1. LiAc3Bi5 intermetallic (space group P6_3/mcm, No. 193): r2SCAN+rVV10 ΔEf -0.87 eV/atom
2. BaThPd2P2 (barium thorium palladium phosphide) (space group P6_3/mmc, No. 194): r²SCAN ΔEf -1.30 eV/atom
3. K3Ag3N2 (potassium silver nitride) (space group R-3m, No. 166): r²SCAN ΔEf 0.21 eV/atom
4. dolomite-type MgCd(CO3)2 (space group R-3): r²SCAN ΔEf -1.87 eV/atom
5. K3(BH4)2Cl (space group P-3m1, No. 164): r2SCAN+rVV10 ΔEf -0.72 eV/atom
6. SnGeO3 (space group C2/m, No. 12): r²SCAN ΔEf -1.66 eV/atom
7. Sr3As2O3Te3 (space group R3m, No. 160): r2SCAN+rVV10 ΔEf -1.85 eV/atom
8. YPd3B (yttrium palladium boride) (space group Pm-3m, No. 221): r²SCAN ΔEf -0.62 eV/atom
9. Na3TaO4 (sodium orthotantalate) (space group C2/c, No. 15): r2SCAN+rVV10 ΔEf -2.55 eV/atom
10. NaAsS2 (space group Cc): r2SCAN+rVV10 ΔEf -0.72 eV/atom
11. LuSF (space group P4/nmm, No. 129): r²SCAN ΔEf -3.22 eV/atom
12. NaInTe2 (sodium indium telluride) (space group I4/mcm, No. 140): r2SCAN+rVV10 ΔEf -0.73 eV/atom
13. Y2Pt2Pb intermetallic (space group P4/mbm, No. 127): r²SCAN ΔEf -1.14 eV/atom
14. RbGe3TaO9 (space group P-6c2, No. 188): r2SCAN+rVV10 ΔEf -2.24 eV/atom
15. Y2Br2Cl (space group C2/m): HSE06+D3 ΔEf -1.91 eV/atom
16. Ba4Cd21Te5 (barium cadmium telluride) (space group P321, No. 150): r2SCAN+rVV10 ΔEf -0.55 eV/atom
17. rock-salt ruthenium monohydride: r²SCAN ΔEf 0.14 eV/atom
18. K5ThP3 (potassium thorium phosphide) (space group C2/m, No. 12): r2SCAN+rVV10 ΔEf -0.66 eV/atom
19. Bi2CdHfO6 (bismuth cadmium hafnium oxide) (space group R3, No. 146): r²SCAN ΔEf -1.99 eV/atom
20. MgZr3N (magnesium zirconium nitride) (space group Pm-3m, No. 221): PBEsol ΔEf -0.81 eV/atom
21. NaBaLuF6 (sodium barium lutetium fluoride) (space group P1, No. 1): r²SCAN ΔEf -3.91 eV/atom
22. Tl2VO2F3 (space group Cm, No. 8): r²SCAN ΔEf -2.32 eV/atom
23. PdTe2 (palladium ditelluride) (space group P-3m1, No. 164): r2SCAN+rVV10 ΔEf -0.35 eV/atom [lab value: formation enthalpy = -75.75 kJ/mol, or -0.2617 eV/atom (298.15 K, solution calorimetry)]
24. SbO2F (space group C2/c): r2SCAN+D4 ΔEf -1.73 eV/atom
25. LiIn2 intermetallic (space group Cmcm, No. 63): r²SCAN ΔEf -0.21 eV/atom
26. Li2PdZnGa2 (space group P-3m1): r²SCAN ΔEf -0.41 eV/atom
27. In2GaAlO6 (indium gallium aluminum oxide) (space group P-6m2, No. 187): HSE06 ΔEf -2.07 eV/atom
28. Cs2RbYF6 (space group P-1): r²SCAN ΔEf -3.58 eV/atom
29. B2TeSe4 (space group I4/m, No. 87): r2SCAN+rVV10 ΔEf -0.14 eV/atom
30. Zn2TiO4 (zinc orthotitanate) (space group Cc, No. 9): r²SCAN ΔEf -2.34 eV/atom [lab value: Zn2TiO4 (Fd-3m): formation enthalpy = -1650 kJ/mol, or -2.443 eV/atom (298 K, experimental value quoted from Kubaschewski's tables)]
31. Pd3Pt5 intermetallic (space group Cmcm, No. 63), non-spin-polarized: r²SCAN ΔEf 0.02 eV/atom
32. BaICl (barium chloroiodide) (space group Pnma, No. 62): r2SCAN+D3 ΔEf -2.62 eV/atom